Calculated properties

B3LYP gives Bi2CdS4 in No. 12 an a-axis lattice constant of 13.539 Å, a cell length b of 4.067 Å, a lattice parameter c of 15.752 Å and a lattice parameter β of 115.24 °. Experimentally, it has a = 13.12, b = 3.986, c = 14.623 Å (single crystal, 296.2 K, single-crystal X-ray diffraction, on the paper's own axes).